With r²SCAN, we obtain for HfGe2O6 in C2/c a cell volume per atom of 14.0 Å^3/atom.
With r²SCAN, we obtain for a random solid solution of Cr2.25Fe0.75C in #62 a cell volume per atom of 9.7 Å^3/atom.
With r²SCAN, we obtain for tetragonal Ti3P in #86 a cell volume per atom of 15.4 Å^3/atom.
Calculations on a random solid solution of (Al0.75Rh0.25)2O3 in #167 with r²SCAN yield a cell volume per atom of 9.1 Å^3/atom.
Calculations on triclinic PtSi3P2 in #1 with r²SCAN yield a cell volume per atom of 17.1 Å^3/atom.
With r²SCAN, we obtain for a random alloy of Al0.625Mo0.375P in F-43m (remark: The cell didn't keep the structure that is given, since its atoms lie 0.36 Å (rms) from their sites, so its values are those of a distorted form) a cell volume per atom of 19.9 Å^3/atom.
With r2SCAN+U, we obtain for triclinic BaCrP2O7 in #2 a cell volume per atom of 13.2 Å^3/atom. Experiment gives BaCrP2O7 (P-1) a volume of 13.11 Å³/atom (diffraction).
With r²SCAN, we obtain for a random solid solution of Zr5Si1.5Pt1.5 in #193 a cell volume per atom of 19.6 Å^3/atom.
With r2SCAN+rVV10, we obtain for triclinic ordered ReTe0.5Se0.5S in #2 a cell volume per atom of 21.0 Å^3/atom.
Calculations on orthorhombic Ba5Ti4MoO15 in #65 with r²SCAN yield a cell volume per atom of 12.9 Å^3/atom.
Calculations on Sr2Co2O5 in Ima2 with r2SCAN+U yield a cell volume per atom of 13.1 Å^3/atom. In experiments on it, the volume is 13.36 Å³/atom (diffraction).
Calculations on a random solid solution of FeRhMnAl in #107 with r²SCAN yield a cell volume per atom of 13.2 Å^3/atom.